DFT results

CAl4Cl6O (space group R3m) by r2SCAN+D3(BJ)-ATM → volume 26.3 Å³/atom
BaHBrCl (space group Pm) by SevenNet-l3i5 (machine-learned potential) → lowest optical phonon at the zone centre (negative if imaginary) 37.44 cm⁻¹
TiAuAl (space group I4mm) by rSCAN → volume 16.2 Å³/atom
delafossite copper aluminum dioxide (space group R-3m), under biaxial strain of +1.5% in the (10-10) plane, other dimensions fixed by mBJ → calculated smallest direct gap 3.255 eV
Ba2SbZnN (space group P4/mmm) by MS0 (remark: doubtful) → density of states within about 0.2 eV of the Fermi level 0.516 states/eV per atom
Y2Co2RhSi (space group C2/m) by PET-OMat-S (machine-learned potential) → volume 16.1 Å³/atom
Ge2Sn2TeSSe2 (space group Cm) by HSE06 (remark: doubtful: it includes the strain energy of another functional's geometry) → energy of mixing from GeSnSSe and GeSnTeSe in the Cm structure 20.15 meV/atom
Hf8AlPb3 (space group P422) by LDA (remark: doubtful: it includes the strain energy of another functional's geometry) → formation energy -0.05 eV/atom
HgMnSeTe (space group P3m1) by r2SCAN (remark: not the ground state) → volume 30.6 Å³/atom
YMoGa (space group P4/nmm) by SevenNet-l3i5 (machine-learned potential) (remark: doubtful: it relaxed to a cell whose proportions differ from the given one's by over 8%) → bulk modulus 108 GPa
AgMnO2 (space group P2/c) by r2SCAN → magnetic moment 0.13 μB/atom
Y2IrSi (space group Amm2) by mBEEF → volume 21.9 Å³/atom
Ti5NbAl2C4 (space group P3m1) by r2SCAN → volume 12.8 Å³/atom
CaNbB4 (space group P6/mmm) by TM → density of states within about 0.4 eV of the Fermi level 0.281 states/eV per atom
Ca2OBrI (space group C2/m) by SevenNet-l3i5 (machine-learned potential) → shear modulus (Hill average) 7.76 GPa, Young's modulus (Hill average) 20.64 GPa, Poisson's ratio (Hill average) 0.330, longitudinal speed of sound in a polycrystal 2.987 km/s, transverse speed of sound in a polycrystal 1.504 km/s, elastic Debye temperature 162.8 K
Ca2Rh3As (space group R-3m), biaxially strained by +0.5% in the (0001) plane by HSE12s → volume 17.4 Å³/atom
K2Pb2S3 (space group C2/m) by r2SCAN → mean distance from K to its 4 nearest neighbours 3.088 Å
ZrAl (space group Cmcm), in the unit cell of ZrSi by r2SCAN (remark: without LO-TO splitting) → highest zone-center phonon 476 cm-1
NbNiSn (space group P63/mmc) by r2SCAN → calculated band gap 0.00 eV
Nb2Al3 (space group Fdd2) by SOGGA → density of states within about 0.2 eV of the Fermi level 0.591 states/eV per atom
hexagonal La2O3 (space group P-3m1), +2% uniaxial strain along [1-100] by r2SCAN (remark: without LO-TO splitting) → highest zone-center phonon 443 cm-1 [experiment: unstrained La2O3 (P-3m1): highest zone-centre phonon = 408 cm⁻¹ (single crystal, Raman spectroscopy)]
Ba2SrW2O9 (space group R-3m) by SCAN0 → calculated band gap 5.12 eV
PbClI (space group Pnma) by r2SCAN+rVV10 (remark: without LO-TO splitting) → highest zone-center phonon 186 cm-1
Cu2ZnPbO4 (space group C2/m) by r2SCAN → calculated band gap 0.00 eV